Computed values

With DFT (PBEsol), we obtain for Sr₂ScBiO₆ (R3̄, rhombohedral) an ε(0) of 52.4.
With HSE06 hybrid DFT, we obtain for Cu2AuIn2 (P3m1) a density of states N(E) averaged over approximately E_F ± 0.2 eV of 0.233 states/eV per atom.
Calculations on Sr₃La₃P₃TeSe₂ (Cm, monoclinic) with DSH yield a calculated band-gap energy of 1.78 eV.
Calculations on VRuCuZn (F4̄3m, cubic) with r2SCAN meta-GGA yield a theoretical density of 8.950 g cm⁻³, a mean distance to the closest neighbouring atom of 2.568 Å, a length of lattice vector a of 5.930 Å and a mean bond length between the Cu site and its 8 nearest neighbours of 2.568 Å.
Calculations on K₂InCl₅ (C2, monoclinic) with DFT (PBEsol) yield a reciprocal of the direction-averaged inverse hole effective mass of 4.082 m0, a shear modulus (VRH average) of 3.14 GPa, a Young's modulus (Voigt–Reuss–Hill average) of 8.41 GPa, a VRH Poisson's ratio of 0.340 and a polycrystalline longitudinal elastic wave velocity v_l of 2.399 km/s.
With PBEsol+D3(BJ), we obtain for Be2C3 (Pnnm) a formation energy from the elements of 0.39 eV atom⁻¹.
With r2SCAN+D3(BJ), we obtain for HfZr₂S₆ (C2/m, monoclinic) a reciprocal of the direction-averaged inverse hole effective mass of 0.795 m0.
With DFT (PBEsol), we obtain for YLu2TaO7 (Cmcm) a bulk modulus K of 178 GPa.
Calculations on MoIrCuAl3 (P2/m) with PBEsol+SOC yield a density of states N(E) averaged over approximately E_F ± 0.2 eV of 0.611 states/eV per atom.
With r2SCANh, we obtain for RbSr₃ZnPAs₂ (Pmm2, orthorhombic) an atomic volume of 35.9 Å³/atom.
Calculations on BiSbNb₂O₈ (P1̄, triclinic) with N12 yield an average high-frequency dielectric constant of 5.705 and a mean long-wavelength refractive index of 2.388.
Calculations on Ti₂Pd₂Ni₂InAl (P4̄m2, tetragonal) with optB88-vdW yield a density of states N(E) averaged over approximately E_F ± 0.2 eV of 0.822 states/eV per atom.
With DFT (PBEsol), we obtain for AlB₂N₃ (Imm2, orthorhombic) (under 20 GPa) an atomic volume of 6.8 Å³/atom.
Calculations on AlSc2Zr (P4/mmm) with r2SCAN meta-GGA yield a density of states N(E) averaged over approximately E_F ± 0.2 eV of 0.816 states/eV per atom, an average electron speed at the Fermi level of 3.098 10⁵ m/s, a Drude plasma energy ħω_p averaged over directions of 3.738 eV, a basal-plane Drude plasma energy ħω_p of 4.133 eV, a ħω_p,c of 2.785 eV and a mean ρ_0 × λ over crystal directions of 14.10 10⁻¹⁶ Ω m².
Calculations on SnSb2S2Te2 (R3m) with r2SCAN+rVV10 yield a length of lattice vector a of 4.139 Å, a c lattice constant of 40.04 Å, a theoretical density of 5.715 g cm⁻³ and a mean distance to the closest neighbouring atom of 2.875 Å.
With r2SCAN+D3(BJ), we obtain for YCd₂SbO₆ (R3, rhombohedral) a lowest optical-branch frequency at the BZ center (negative for an imaginary mode) of 90.02 cm-1, an average high-frequency dielectric constant of 4.163, a mean long-wavelength refractive index of 2.040 and a Δn (n_e − n_o) of -0.055.
Calculations on RbNaZnSe₂ (I4̄m2, tetragonal) with mBEEF yield a conduction-band effective mass of 0.24 m0.
With DFT-LDA, we obtain for MgAl₂GeN₄ (I4̄2m, tetragonal) (remark: doubtful) a reciprocal of the direction-averaged inverse hole effective mass of 0.730 m0.
Calculations on C (Fd-3m) (+2.4% uniaxial strain along [111], other dimensions held) with PBEsol+D3(BJ) yield a calculated band-gap energy of 4.03 eV. In experiments on unstrained C (diamond, Fd-3m), the band gap is 5.5 eV.
Calculations on NbCrN (P4/nmm, tetragonal) (ε_[001] = +1%, uniaxial) with DFT (PBEsol) yield a lowest optical-branch frequency at the BZ center (negative for an imaginary mode) of 138.1 cm-1.
Calculations on aluminum nitride (P4₂/mnm, tetragonal) with HSE03 yield a calculated band-gap energy of 4.99 eV. Experimentally, AlN (phase not stated) has a band gap of 6.0 eV (gate dielectric).
Calculations on HgAl₄As₄S (R3m, rhombohedral) (lattice fixed to that of HgGa₄As₄S) with MACE-MPA-0 (machine-learned potential) yield a lowest optical-branch frequency at the BZ center (negative for an imaginary mode) of 23.04 cm-1.
With r2SCAN meta-GGA, we obtain for CsRb₂AuF₄ (Imm2, orthorhombic) an atomic volume of 22.0 Å³/atom.
With mBEEF, we obtain for FrLiHgTe₂ (I4̄m2, tetragonal) an atomic volume of 35.6 Å³/atom.